DFT results

CsSi3VO9 (P-6c2, No. 188) by DFT-r2SCAN -> maximum local spin moment 0.000 μB
CdHgSeTe (R3m, No. 160), under an applied pressure of 3 GPa by DFT-r2SCAN (remark: without LO-TO splitting) -> ω_max(Γ) 174 cm^-1
K2TaSbO6 (Fm-3m) by AM05 -> lowest optical phonon frequency at Γ (imaginary shown as negative) 131.0 cm^-1
InGaPAs (P3m1, No. 156) by PET-OMAD-S (machine-learned potential) -> atomic volume 24.1 Å³ per atom
Ba2TiVS6 (barium titanium vanadium sulfide) (P-3m1, No. 164), biaxial ε_∥ = +1%, (0001) plane by DFT-PBE -> atomic volume 23.0 Å³ per atom
Mn2Fe2Co10NiPd (I4/mmm, No. 139) by DFT-PBEsol -> a-axis lattice constant 4.985 Å, cell length c 13.91 Å, calculated density 9.379 g/cm3, average nearest-neighbour interatomic distance 2.448 Å, shortest Mn–neighbor distance in the first coordination shell 2.436 Å, longest Mn–neighbour distance in the first coordination sphere 2.493 Å
chromium diantimonide (Pnn2, No. 34), [010] axis strained uniaxially by -1.2% by DFT-PBEsol -> electronic density of states near the Fermi level (within about 0.4 eV) 0.368 states/eV per atom, maximum local spin moment 2.452 μB, strain energy 1.429 meV/atom, uniaxial stress (+ tensile, − compressive) -1.739 GPa [expt.: unstrained CrSb2 (orthorhombic marcasite, Pnnm): ordered moment = 1.9 μB (for Cr, neutron diffraction)]
Ba2TiSnO6 (I4/mmm), on the lattice of Sr2TiSnO6 by DFT (LDA) -> average nearest-neighbour interatomic distance 2.094 Å, mean distance between the barium site and the 12 closest atoms 2.783 Å
Cu2HfWO6 (copper hafnium tungsten oxide) (R-3, No. 148) by PET-MAD-S 1.6 (machine-learned potential) -> atomic volume 11.1 Å³ per atom
indium(III) telluride, sheet by DFT-PBE (remark: without LO-TO splitting) -> ω_max(Γ) 146 cm^-1
Mo2S3Se (P3m1, No. 156) by GFN1-xTB (tight binding) (remark: doubtful: it relaxed to a cell whose proportions differ from the given one's by over 8%) -> bulk modulus B_0 50 GPa
CdZnSSe (P3m1, No. 156), biaxial ε_∥ = -2.4%, (0001) plane by Stillinger-Weber (force field) (remark: without LO-TO splitting) -> ω_max(Γ) 434 cm^-1